DFT results

According to r²SCAN, Ga3Fe9Ti4 (Pm-3m) has a formation enthalpy of -0.20 eV per atom. According to r²SCAN, Ga3ZnPtIr3 (P4mm) has a mass density of 15.60 g/cm3, an energy above the lowest-energy combination of other phases of 52 meV per atom, an atomisation energy per atom of 5.09 eV per atom and a density of states at the Fermi level of 0.25 per eV per atom. At the r²SCAN+rVV10 level, a neutral Sb vacancy in Sb3Te2S2 (C2/m) shows a M_tot(with vacancy) − M_tot(pristine) of 0.00 μB. At the r²SCAN+rVV10 level, Pt7AuSb16 (P-1) shows a Young modulus of 160 GPa. According to HSE06, Cu2SiSe3 (P1) has a volume per atom of 21.0 Å³ per atom. According to r²SCAN, Ti4Al2Bi (I4/mmm) has a maximum local magnetic moment of 0.97 μB, a magnetic polarization J of 0.00 T, an absolute spin polarisation at the Fermi level of 0.00 % and a FM stabilisation energy against the most favourable competing order of -53 meV per magnetic atom. At the r²SCAN level, VScGe (P-62m) (nonmagnetic calculation) shows a mass density of 5.40 g/cm3, an atomisation energy per atom of 4.76 eV per atom and a density of states at the Fermi level of 0.139 per eV per atom. At the r²SCAN+rVV10 level, the (010) surface of Rb9Sc8O16 (Cmmm) shows a specific surface energy of 0.07 J/m². At the r²SCAN+rVV10 level, rock salt scandium monobismuthide shows a formation enthalpy of -0.86 eV per atom. At the r²SCAN level, the (100) CuK2SbSe4 surface (I-4) shows an IP of 5.22 eV. At the rev-vdW-DF2 level, tetradymite-type Sb2Te2Se (R-3m) shows a mass density of 6.21 g/cm3, an energy above the lowest-energy combination of other phases of -16 meV per atom and a density of states at the Fermi level of 0.00 per eV per atom. According to r²SCAN+U, PbCu2O4 (P4/mnc) has a net magnetic moment μ of 0.00 μB/atom. At the r²SCAN level, GaNiFe4 (C2/m) shows a G-modulus of 76 GPa and a Young modulus of 197 GPa. At the HSE06+D3 level, InPbF7 (Pmmn) shows a formation enthalpy of -2.16 eV per atom. According to the study of a defect (r²SCAN, against HSE06's band edges), v_O in Nd3La5O12 (I2_13) has a formation energy of V_O at midgap in the O-poor limit of -1.45 eV. At the r²SCAN level, iridium disulphide (P-3m1) shows a volume per atom of 17.6 Å³ per atom. Experiment gives IrS2 (Pnma) a volume of 16.54 Å³/atom (diffraction). According to r²SCAN+rVV10, Al2InPd5 (Pbam) has a G-modulus of 51 GPa and a Young modulus of 138 GPa. According to r²SCAN, Au2MoO4 (P42/mcm) has a net magnetic moment μ of 0.00 μB/atom. At the r²SCAN+rVV10 level, the (22-1) WVNa5Se8 surface (C2) shows a specific surface energy of 0.28 J/m². According to r²SCAN, the (30-2) Zn2HgSi3As6 surface (C2) has an IP of 5.25 eV. According to r²SCAN, Sn10RhGe4SbO32 (Fmmm) has a G-modulus of 102 GPa and a Young modulus of 264 GPa. According to r²SCAN+rVV10, InScP2 (P3m1) has a mass density of 4.11 g/cm3, an energy above the lowest-energy combination of other phases of 244 meV per atom and an atomisation energy per atom of 4.28 eV per atom. According to r²SCAN, the (120) wurtzite-stannite HgCu2SiS4 surface has a specific surface energy of 0.25 J/m². At the PBEsol level, Pt7OsRu8VSc15 (R3m) shows a net magnetic moment μ of 0.00 μB/atom. At the r²SCAN level, the (0001) Zr15C13O4 surface (P-3m1) shows a specific surface energy of 0.09 J/m². According to r²SCAN, Sc14Pb2N10S3 (P-6m2) has a net magnetic moment μ of 0.00 μB/atom. According to r²SCAN+rVV10, In7Ni9Cs2Sb4 (R-3m) (nonmagnetic calculation) has a formation enthalpy of -0.27 eV per atom. According to LAK, ZnAg2Cl4 (Fd-3m) has a volume per atom of 24.0 Å³ per atom. According to r²SCAN+U+rVV10, MoO3 (P4/ncc) has a mass density of 4.48 g/cm3. In the lab, MoO3 (Pnma) shows a density of 4.632 g/cm³. At the r²SCAN+rVV10 level, 4H-SiC (P63mc) shows a CB to CB+1 separation ΔE at the CBM k-point of 0.17 eV, a smallest separation ΔE_min to the next band for near-edge hole states of 0.00 eV, an effective hole mass m_h* along the direction of smallest mass of 1.23 mₑ, a highest hole effective mass in any crystal direction of 1.35 mₑ, an absolute VBM offset between spin channels of 0.00 eV and a separation ΔE between the top valence band and the next lower band at the hole band edge of 0.00 eV. Experimentally, it has a hole mass of 1 m_e (4H, density-of-states). At the r²SCAN level, OsW3C2 (P-6m2) shows a mass density of 17.70 g/cm3, an energy above the lowest-energy combination of other phases of 60 meV per atom, an atomisation energy per atom of 7.94 eV per atom and a density of states at the Fermi level of 0.31 per eV per atom. According to r²SCAN, the (101) Zr6ON2 surface (Pnnm) has a specific surface energy of 2.22 J/m².